GaAl₅As₃Sb₃ [#6], Ti(Al) defect (site 2 of 5), 1 out of 20 by DD-r2SCANH => calculated widest gap near the Fermi level 1.342 eV, calculated gap between filled and empty levels 1.342 eV, net spin moment of the cell 1 μB, largest spin moment on one atom 0.892 μB
LaAlTa₂O₈ [#8], neutral Alᵢ defect, simulation box of 24 atoms by HISS => calculated widest gap near the Fermi level 2.897 eV, calculated gap between filled and empty levels 1.236 eV, net spin moment of the cell 1 μB, largest spin moment on one atom 0.344 μB
MgSn₃O₄, neutral V(Sn) defect (site 1 of 2) in a sheet, simulation box of 32 atoms by HSE => calculated widest gap near the Fermi level 1.555 eV, calculated gap between filled and empty levels 1.207 eV, net spin moment of the cell 2 μB, largest spin moment on one atom 0.109 μB
HfTiGe₂O₈ [#44], neutral V(O) defect (site 1 of 4), simulation box of 24 atoms by HSE => calculated widest gap near the Fermi level 1.326 eV, calculated gap between filled and empty levels 1.326 eV
B4 MgSe, S(Se) defect, with 4.17% sulfur by HSE => calculated widest gap near the Fermi level 3.636 eV, calculated gap between filled and empty levels 3.636 eV; vs experiment: undoped MgSe (zinc blende, F-43m): band gap = 4.05 eV (300 K)
Ca₅Se₄Te [#87] by M05-2X => calculated widest gap near the Fermi level 5.265 eV, calculated gap between filled and empty levels 5.265 eV
HgZn₃O₄ [#31], N(O) defect (site 2 of 3), 1 out of 16 by HSE => calculated widest gap near the Fermi level 1.078 eV, calculated gap between filled and empty levels 1.078 eV, net spin moment of the cell 1 μB, largest spin moment on one atom 0.464 μB
GaAl5As4Sb2 [P3m1] by revPBE0 => calculated widest gap near the Fermi level 1.374 eV, calculated gap between filled and empty levels 1.374 eV
CuIn5Se8 [C2], neutral In vacancy (site 2 of 4), 28-atom cell by r²SCAN (remark: doubtful: the moment doesn't fit the electron count, so bands are partly filled on this k-mesh) => calculated widest gap near the Fermi level 0.508 eV, calculated gap between filled and empty levels 0.000 eV; vs experiment: undoped CuIn5Se8 (phase not stated): band gap = 1.32 eV (ordered vacancy compound)
CaScCuS₃ [#63], Cl(S) defect (5-fold site), 1 out of 18 by HSE => calculated widest gap near the Fermi level 1.780 eV, calculated gap between filled and empty levels 0.000 eV
Ge₃SSeTe [#1], neutral Te(Se) defect (3-fold site), simulation box of 36 atoms by r²SCAN => calculated widest gap near the Fermi level 0.447 eV, calculated gap between filled and empty levels 0.447 eV
Na₂PdSe₂ [#36] by HSE => calculated widest gap near the Fermi level 1.573 eV, calculated gap between filled and empty levels 1.573 eV
Ba₂La₂CoTe₂O₁₂ [#148] by HSE => calculated widest gap near the Fermi level 3.851 eV, calculated gap between filled and empty levels 3.851 eV, largest spin moment on one atom 2.700 μB; vs experiment: ordered moment = 0.63 μB (for Co, 1.6 K, powder neutron diffraction)
CdZnTe₂ [#156] by GW (G₀W₀@r2SCAN) => calculated widest gap near the Fermi level 1.714 eV, calculated gap between filled and empty levels 1.714 eV
In₃AlP₂As₂ [#156] by HSE => calculated widest gap near the Fermi level 1.172 eV, calculated gap between filled and empty levels 1.172 eV
Hg₂GeSe₄ [#82] by GGA-PBEsol => calculated widest gap near the Fermi level 0.325 eV, calculated gap between filled and empty levels 0.325 eV; vs experiment: optical gap = 1.17 eV (at an unstated temperature, by diffuse reflectance)
Ga₄Al₄AsSb₇ [#8], Cd(Ga) defect (site 2 of 4), with 8.33% cadmium by HSE => calculated widest gap near the Fermi level 0.856 eV, calculated gap between filled and empty levels 0.000 eV
Zn₆S₃Se₂Te [#8] by DD-PBE0 => calculated widest gap near the Fermi level 2.109 eV, calculated gap between filled and empty levels 2.109 eV
CsH₅P₂O₈ [#2], neutral V(O) defect (site 7 of 8), simulation box of 32 atoms by r2SCAN50 => calculated widest gap near the Fermi level 10.91 eV, calculated gap between filled and empty levels 10.91 eV
Nb₄Pt₅Sn₅ [#1] by HSE => calculated widest gap near the Fermi level 1.298 eV, calculated gap between filled and empty levels 1.298 eV
Ba2FeGe2O7 [P-421m], neutral Fe vacancy, 48-atom cell by r²SCAN => calculated widest gap near the Fermi level 1.722 eV, calculated gap between filled and empty levels 0.021 eV
Hf₃TiO₈ [#215], P(O) defect (3-fold site), 1 out of 16 by HSE => calculated widest gap near the Fermi level 1.727 eV, calculated gap between filled and empty levels 1.727 eV, net spin moment of the cell 1 μB, largest spin moment on one atom 0.295 μB
Hg₂Zn₂OF₆ [#227], neutral Hg(Zn) defect, simulation box of 44 atoms by HSE => calculated widest gap near the Fermi level 2.405 eV, calculated gap between filled and empty levels 2.405 eV
Ac₂SH₄ [#166], neutral V(S) defect, simulation box of 49 atoms by DD-r2SCANH => calculated widest gap near the Fermi level 2.093 eV, calculated gap between filled and empty levels 1.710 eV
Bi₄Sb₂Se₃Te₆ [#156], neutral V(Bi) defect (site 2 of 4), simulation box of 45 atoms by DD-RSH-CAM => calculated widest gap near the Fermi level 0.358 eV, calculated gap between filled and empty levels 0.000 eV
hexagonal GdInO₃, Ag(In) defect, 1 out of 6 by HSE (remark: doubtful) => calculated widest gap near the Fermi level 1.860 eV
KSnFBr₂ [#11] by optB88-vdW => calculated widest gap near the Fermi level 2.979 eV, calculated gap between filled and empty levels 2.979 eV
NaH3N2C2O3 [P21/m] by HSE => calculated widest gap near the Fermi level 3.288 eV, calculated gap between filled and empty levels 3.288 eV
PbCd3S4 [Pm], neutral O interstitial, 32-atom cell by BEEF-vdW => calculated widest gap near the Fermi level 0.835 eV, calculated gap between filled and empty levels 0.015 eV
Al₂Ti₂GeO₉ [#12] by DSH => calculated widest gap near the Fermi level 5.277 eV, calculated gap between filled and empty levels 5.277 eV
Nb₂Ru₃Sn₂ [#160], neutral V(Sn) defect (13-fold site), simulation box of 28 atoms by HSE => calculated widest gap near the Fermi level 0.319 eV, calculated gap between filled and empty levels 0.091 eV
CdHg6ZnS8 [P-42m], neutral S vacancy (next to 3 Hg and 1 Zn), 32-atom cell by HSE => calculated widest gap near the Fermi level 1.579 eV, calculated gap between filled and empty levels 1.579 eV